Computed values

In experiments on Ga2Se3 (Cc), a = 6.66 Å (diffraction structure determination, on the paper's own axes). We ran r2SCAN meta-GGA on beta-Ga2Se3 in Cc and found that its lattice constant a is 6.723 Å, its lattice constant b is 11.81 Å and its lattice constant c is 6.693 Å.

When UOs3B2 in No. 191 is calculated with r2SCAN meta-GGA, the density of states within about 0.4 eV of the Fermi level is 0.586 states/eV per atom, the spin polarisation near the Fermi level is 25.76 % and the largest spin moment on one atom is 1.606 μB.

We ran MACE-MPA-0 (machine-learned potential) on a lacunar spinel V4GaSe8(001) slab in No. 216 (10.0 Å thick film) and found that its surface energy is 0.23 J/m2.

When a Mo atom occupying a Ti lattice site (MoTi) (site 1 of 2) in Ti3C2O in No. 12 (1 out of 18) is calculated with DFT (PBEsol), the density of states within about 0.4 eV of the Fermi level is 0.333 states/eV per atom.

When ordered Ba0.5Sr0.5CuO4 in No. 1 is calculated with DFT (PBEsol) (remark: doubtful: it relaxed to a cell whose proportions differ from the given one's by over 8%), the volume is 13.6 Å³/atom.

When NiSnSb2 in No. 156 is calculated with SevenNet-0 (machine-learned potential) (remark: doubtful: it relaxed to a cell whose proportions differ from the given one's by over 8%), the shear modulus (Hill average) is 5.78 GPa, the Young's modulus (Hill average) is 16.71 GPa, the elastic constant C11 is 64.40 GPa, the elastic constant C12 is 47.35 GPa, the elastic constant C13 is 41.73 GPa and the elastic constant C33 is 61.75 GPa.

We ran r2SCAN meta-GGA on a Si atom occupying an Al lattice site (SiAl) (site 2 of 2) in ordered In0.6Al0.4Sb in No. 160 (1 out of 8) and found that its substitution energy is 1.69 eV.

We ran PBEsol+DMFT on a neutral Fe vacancy (6-fold site) in FeCo2 in R3m (24-atom cell) and found that its largest lasting moment of a d shell in the paramagnet is 2.489 μB and its largest instantaneous moment of a d shell is 2.751 μB.

When a TaPt2(001) slab in No. 139 (12.6 Å thick film) is calculated with r2SCAN meta-GGA, the density of states within about 0.2 eV of the Fermi level is 0.520 states/eV per atom.

In experiments on bulk CuInS2 (I-42d), the band gap is 1.53 eV (bulk). We ran PBEsol+D3 on the (100) facet of copper indium sulfide (CuInS2) in No. 62 (12.8 Å thick film) and found that its calculated band gap is 0.85 eV.

When ZrTa3W8 in No. 156 is calculated with DFT (PBEsol), the volume is 17.3 Å³/atom.

When the (100) facet of praseodymium tetraboride (PrB4) in No. 127 (3.6 Å thick film) is calculated with r²SCAN+SOC (remark: doubtful: it includes the strain energy of another functional's geometry), the surface energy is 1.91 J/m2.